DFT results

Crystal  Symmetry  Case  Method  Remark  Result  lab value
MgZn4CdO6  P3m1  -  HSE06@PBE  -  calculated electronic band gap 1.89 eV  -
(1 1 0)-oriented Fe$_{2}$CoNiB$_{2}$ surface  Fmm2  d$_{slab}$ = 3.6 Å  GGA-PBE  doubtful: it includes the strain energy of another functional's geometry  surface energy per unit area 2.55 J/m^2  -
Al$_{3}$GaO$_{6}$  Cm  neutral Al-site vacancy (site 2 of 3), supercell of 30 atoms  r2SCAN+D3(BJ)-ATM  -  calculated largest spacing between adjacent energy levels near the Fermi level 3.612 eV; calculated energy of the lowest unoccupied state relative to the highest occupied state 0.417 eV  Al3GaO6 (alloy, R-3c): band gap 7.88 eV (film, XPS energy-loss onset)
Cu$_{3}$NbSe$_{2}$S$_{2}$  Cmm2  -  GGA-PBE  -  cell volume per atom 22.3 Å³/atom  -
TaVO$_{5}$  P2/m  -  GGA-PBEsol  doubtful: it relaxed to a cell whose proportions differ from the given one's by over 8%  cell volume per atom 15.6 Å³/atom  TaVO5 (Pnma): volume 16.19 Å³/atom (diffraction)
CaCuP  P6$_{3}$/mmc  neutral Ca-site vacancy, supercell of 24 atoms  DFT-LDA  -  N(E) within ~0.4 eV of E$_{F}$ 0.217 states/eV per atom  -
TaWS4  P-6m2  -  vdW-DF-C09  -  N(E) within ~0.4 eV of E$_{F}$ 0.334 states/eV per atom  -
Sc3AlN4  Pm-3m  -  AM05  -  calculated largest spacing between adjacent energy levels near the Fermi level 0.315 eV; calculated energy of the lowest unoccupied state relative to the highest occupied state 0.315 eV  -
LiIO$_{3}$  P6$_{3}$  -  HSE  -  calculated largest spacing between adjacent energy levels near the Fermi level 5.003 eV; calculated energy of the lowest unoccupied state relative to the highest occupied state 5.003 eV  band gap 4.43 eV (experimental indirect gap at room temperature)
GaAl$_{2}$InO$_{6}$  Pm  -  GGA-PBEsol  -  mean separation ⟨d⟩ between aluminum and its 5 closest neighbors 1.913 Å; mean separation ⟨d⟩ between indium and its 5 closest neighbors 2.190 Å  -
(0 0 1)-oriented scheelite-type AgReO$_{4}$ surface  -  d$_{slab}$ = 8.5 Å  HSE06@PBE  -  calculated electronic band gap 3.71 eV  -
GeSi$_{5}$  Imm2  neutral Si-site vacancy (next to 4 Si), supercell of 30 atoms  r²SCAN  -  calculated energy of the lowest unoccupied state relative to the highest occupied state 0.000 eV  -